First-principles data

* SnCdSSe, nanosheet, biaxially strained in plane by +1.6%: DFT-PBEsol mean distance to the nearest neighbour 2.553 Å, height between the outermost atoms 2.681 Å, shortest distance from Cd to its first shell of neighbours 2.490 Å, longest distance from Cd to its first shell of neighbours 2.593 Å
* Ruddlesden-Popper Sr2TiO4, ε_biax = +2% in the (110) plane: DFT-PBE (remark: without LO-TO splitting) highest zone-center phonon 518 cm⁻¹; vs measured: unstrained Sr2TiO4 (I4/mmm): highest zone-centre phonon 578 cm⁻¹ (powder, Raman)